Simulation summary

AgSO4 (space group P-1) by DFT-r2SCAN → lattice constant a 4.711 Å, lattice constant b 4.761 Å, lattice constant c 8.219 Å, density 4.113 g/cm³, mean distance to the nearest neighbour 1.592 Å
rhombohedral RbTlS (space group R3m, rhombohedral) by DFT-r2SCAN → lattice constant a 4.346 Å, lattice constant c 18.92 Å, density 5.181 g/cm³, mean distance to the nearest neighbour 2.989 Å
trigonal Ti₃TeSe₅ (space group P31m, trigonal) by r²SCAN+D3(BJ) → lattice constant a 6.186 Å, lattice constant c 6.211 Å, density 5.374 g/cm³, mean distance to the nearest neighbour 2.556 Å
tetragonal ordered CsO₄I₀.₅Br₀.₅ (space group I4̄m2, tetragonal), (001) in-plane biaxial strain of +0.5% by DFT-r2SCAN → lattice constant a 5.904 Å, lattice constant c 14.71 Å, density 3.889 g/cm³, mean distance to the nearest neighbour 1.938 Å, shortest distance from I to its first shell of neighbours 1.774 Å, longest distance from I to its first shell of neighbours 1.774 Å
orthorhombic LaLuAg₂Cu₂Zn₆ (space group Imm2, orthorhombic), (010) in-plane biaxial strain of -0.8% by DFT-r2SCAN → lattice constant a 5.183 Å, lattice constant b 8.661 Å, lattice constant c 9.114 Å, density 8.515 g/cm³, mean distance to the nearest neighbour 2.633 Å, shortest distance from Lu to its first shell of neighbours 2.921 Å
triclinic ordered InAl₀.₅Ga₀.₅BN₃ (space group P1, triclinic), under an applied pressure of 3 GPa by DFT-r2SCAN → lattice constant a 5.205 Å, lattice constant b 5.285 Å, lattice constant c 5.533 Å, density 5.460 g/cm³, mean distance to the nearest neighbour 1.628 Å, shortest distance from Al to its first shell of neighbours 1.823 Å
rhombohedral GaAl₂B₂Sb₅ (space group R3m, rhombohedral), -1% [0001] uniaxial strain by DFT-r2SCAN → lattice constant a 4.111 Å, lattice constant c 50.36 Å, density 5.098 g/cm³, mean distance to the nearest neighbour 2.443 Å, shortest distance from Ga to its first shell of neighbours 2.567 Å, longest distance from Ga to its first shell of neighbours 2.606 Å
Ti5Ru (space group Cmmm), +1% uniaxial strain along [100] by DFT-r2SCAN → lattice constant a 4.569 Å, lattice constant b 13.90 Å, lattice constant c 3.084 Å, density 5.769 g/cm³, mean distance to the nearest neighbour 2.663 Å, shortest distance from Ru to its first shell of neighbours 2.543 Å
zinc-blende ZnSe (space group F-43m) by DFT-r2SCAN → lattice constant a 5.666 Å, density 5.271 g/cm³, mean distance to the nearest neighbour 2.453 Å, mean distance from Se to its 4 nearest neighbours 2.453 Å; vs experiment: a = 5.667 Å (zinc blende, 300 K), density 5.27 g/cm³ (Irtran 4)
MgSn4Se5 (space group R-3m), +0.5% biaxial strain in the (0001) plane by DFT-r2SCAN → lattice constant a 4.206 Å, lattice constant c 51.34 Å, density 5.662 g/cm³, mean distance to the nearest neighbour 2.946 Å, shortest distance from Sn to its first shell of neighbours 2.994 Å, longest distance from Sn to its first shell of neighbours 3.039 Å
LaAg2GeSi (space group I4mm), +2.4% biaxial strain in the (001) plane by DFT-r2SCAN → lattice constant a 4.440 Å, lattice constant c 10.58 Å, density 7.248 g/cm³, mean distance to the nearest neighbour 2.666 Å, shortest distance from Ge to its first shell of neighbours 2.391 Å, longest distance from Ge to its first shell of neighbours 2.702 Å
hexagonal ordered Si₀.₅Sn₀.₅ (space group P6̄m2, hexagonal), (0001) in-plane biaxial strain of +2% by DFT-r2SCAN → lattice constant a 4.317 Å, lattice constant c 6.954 Å, density 4.344 g/cm³, mean distance to the nearest neighbour 2.508 Å, shortest distance from Si to its first shell of neighbours 2.377 Å, longest distance from Si to its first shell of neighbours 2.638 Å
MgScIrPt (space group P4mm) by DFT-r2SCAN → lattice constant a 3.237 Å, lattice constant c 6.136 Å, density 11.79 g/cm³, mean distance to the nearest neighbour 2.740 Å
hexagonal MoP, (0001) in-plane biaxial strain of +1% by DFT-r2SCAN → lattice constant a 3.268 Å, lattice constant c 3.162 Å, density 7.206 g/cm³, mean distance to the nearest neighbour 2.462 Å, shortest distance from P to its first shell of neighbours 2.462 Å, longest distance from P to its first shell of neighbours 2.462 Å; vs experiment: unstrained MoP (P-6m2): density 7.34 g/cm³; unstrained MoP (WC type, hexagonal, P-6m2): a = 3.23, c = 3.207 Å
trigonal ordered Cd₀.₅Zn₀.₅S₀.₈₇₅Se₀.₁₂₅ (space group P3m1, trigonal) by DFT-r2SCAN → lattice constant a 3.984 Å, lattice constant c 26.48 Å, density 4.629 g/cm³, mean distance to the nearest neighbour 2.403 Å
ZrGa2 (space group P6/mmm) by DFT-r2SCAN → lattice constant a 4.090 Å, lattice constant c 3.660 Å, density 7.224 g/cm³, mean distance to the nearest neighbour 2.570 Å, shortest distance from Ga to its first shell of neighbours 2.362 Å, longest distance from Ga to its first shell of neighbours 2.362 Å
cubic BaSiF₆ (space group Fm3̄m, cubic) by DFT-r2SCAN → lattice constant a 8.566 Å, density 2.953 g/cm³, mean distance to the nearest neighbour 1.806 Å, shortest distance from Si to its first shell of neighbours 1.694 Å, longest distance from Si to its first shell of neighbours 1.694 Å; vs experiment: BaSiF6 (rhombohedral, R-3m): density 4.29 g/cm³
orthorhombic Ta₆NiPt₃ (space group Amm2, orthorhombic), (100) in-plane biaxial strain of +1.5% by DFT-PBEsol → lattice constant a 4.592 Å, lattice constant b 4.721 Å, lattice constant c 15.24 Å, density 17.39 g/cm³, mean distance to the nearest neighbour 2.692 Å, shortest distance from Pt to its first shell of neighbours 2.639 Å
trigonal In₅AlAs₂Sb₄ (space group P3m1, trigonal) by DFT-r2SCAN → lattice constant a 4.485 Å, lattice constant c 22.00 Å, density 5.364 g/cm³, mean distance to the nearest neighbour 2.705 Å
tetragonal RuIrGa₂ (space group P4/mmm, tetragonal) by DFT-r2SCAN → lattice constant a 4.250 Å, lattice constant c 3.022 Å, density 13.16 g/cm³, mean distance to the nearest neighbour 2.607 Å
Cu2Bi2O2SSe (space group P4mm) by r²SCAN+rVV10 → lattice constant a 3.877 Å, lattice constant c 8.750 Å, density 8.687 g/cm³, mean distance to the nearest neighbour 2.350 Å
orthorhombic ordered GaAs₀.₈P₀.₂ (space group Imm2, orthorhombic) by DFT-r2SCAN → lattice constant a 3.977 Å, lattice constant b 19.88 Å, lattice constant c 5.620 Å, density 5.077 g/cm³, mean distance to the nearest neighbour 2.417 Å, mean distance from Ga to its 4 nearest neighbours 2.435 Å
trigonal ordered Ga₀.₅Al₀.₅As (space group P3m1, trigonal) by DFT-r2SCAN → lattice constant a 4.000 Å, lattice constant c 6.589 Å, density 4.485 g/cm³, mean distance to the nearest neighbour 2.454 Å, shortest distance from Ga to its first shell of neighbours 2.458 Å, longest distance from Ga to its first shell of neighbours 2.463 Å
MgAgAl4 (space group C2/m), +1.6% biaxial strain in the (001) plane by DFT-r2SCAN → lattice constant a 5.067 Å, lattice constant b 8.816 Å, lattice constant c 4.955 Å, density 3.838 g/cm³, mean distance to the nearest neighbour 2.846 Å, shortest distance from Al to its first shell of neighbours 2.837 Å
trigonal ordered Cd₀.₁₂₅Zn₀.₈₇₅S₀.₆₂₅Se₀.₃₇₅ (space group P3m1, trigonal) by DFT-r2SCAN → lattice constant a 3.920 Å, lattice constant c 25.76 Å, density 4.685 g/cm³, mean distance to the nearest neighbour 2.369 Å
rhombohedral Sr₃Ca₃SnS₈ (space group R3̄m, rhombohedral), +3% [112̄0] uniaxial strain by DFT-r2SCAN → lattice constant a 8.192 Å, lattice constant c 20.33 Å, density 3.141 g/cm³, mean distance to the nearest neighbour 2.765 Å, shortest distance from S to its first shell of neighbours 2.610 Å, longest distance from S to its first shell of neighbours 3.009 Å
monoclinic NbW₄Mo (space group C2/m, monoclinic), -1.5% [010] uniaxial strain by DFT-r2SCAN → lattice constant a 9.604 Å, lattice constant b 4.441 Å, lattice constant c 5.532 Å, density 15.93 g/cm³, mean distance to the nearest neighbour 2.729 Å, shortest distance from Nb to its first shell of neighbours 2.744 Å
LaSc2NO2 (space group P-3m1) by DFT-r2SCAN → lattice constant a 3.238 Å, lattice constant c 8.526 Å, density 5.895 g/cm³, mean distance to the nearest neighbour 2.274 Å
BaP3 (space group P21/c) by DFT-HSE06 → lattice constant a 6.527 Å, lattice constant b 7.832 Å, lattice constant c 8.178 Å, density 3.789 g/cm³, mean distance to the nearest neighbour 2.449 Å, β of the conventional cell 105.1 °; vs experiment: a = 6.486, b = 7.71, c = 8.172 Å (on the paper's own axes)
CoPtNi2 (space group F222) by DFT-r2SCAN → lattice constant a 5.141 Å, lattice constant b 5.142 Å, lattice constant c 7.240 Å, density 12.89 g/cm³, mean distance to the nearest neighbour 2.565 Å, mean distance from Co to its 12 nearest neighbours 2.567 Å
tetragonal Ba₂AgCuTe₂F₂ (space group P4̄m2, tetragonal), under an applied pressure of 4 GPa by DFT-r2SCAN → lattice constant a 4.442 Å, lattice constant c 9.088 Å, density 6.845 g/cm³, mean distance to the nearest neighbour 2.687 Å, shortest distance from Cu to its first shell of neighbours 2.752 Å, longest distance from Cu to its first shell of neighbours 2.752 Å
rhombohedral YCrF₆ (space group R3̄, rhombohedral), (0001) in-plane biaxial strain of -1.5% by DFT-HSE06 → lattice constant a 5.675 Å, density 3.204 g/cm³, mean distance to the nearest neighbour 1.937 Å, shortest distance from Y to its first shell of neighbours 2.168 Å, longest distance from Y to its first shell of neighbours 2.168 Å